Calculated properties

formula & symmetry & functional & average volume per atom [Å³ per atom] & experiment \\
\hline
NiAs-type vanadium phosphide & - & CHGNet 0.3.0 (machine-learned potential) & 13.3 & volume = 13.62 Å³/atom (diffraction) \\
InAgAu$_3$ & P3m1 & MACE-MPA-0 (machine-learned potential) & 21.3 & - \\
gallium antimonide & - & PBEsol+D3(BJ) & 28.1 & - \\
SnMg$_2$SiN$_4$ & Pm & DFT (PBE) & 12.6 & - \\
In$_5$Hf$_6$ & P6$_3$/mmc & DFT (PBE) & 22.8 & - \\
Zr$_2$CN & C2/m & DFT-LDA & 12.1 & - \\
Zn$_3$CdS$_3$Se & Cm & PET-OMat-S (machine-learned potential) & 22.5 & - \\
Sn2PbSi5 & Pm & DFT-LDA & 24.6 & - \\
BiZn & Pbca & DFT (PBE) & 28.1 & BiZn (P63mc): volume = 33.44 Å³/atom (diffraction) \\
Sc$_2$Sr$_2$BaS$_6$ & I4mm & DFT (PBEsol) & 25.4 & - \\
Pd$_2$LiAsO$_4$ & P4/nmm & DFT (PBE) & 13.0 & - \\
ordered Cd$_{0.5}$Hg$_{0.5}$S & Pmn2$_1$ & DFT (PBEsol) & 25.1 & - \\
VHf$_3$O$_8$ & Cm & DFT (PBE) & 14.0 & - \\
HfScW2VMo & Cm & PET-MAD-S 1.6 (machine-learned potential) & 17.7 & - \\
Pb$_3$SnCGe$_3$ & Amm2 & r2SCAN meta-GGA & 27.5 & - \\
beta-tin-type indium antimonide & I$\bar{4}$m2 & DFT (PBEsol) & 26.7 & InSb (F-43m): volume = 34.12 Å³/atom (diffraction) \\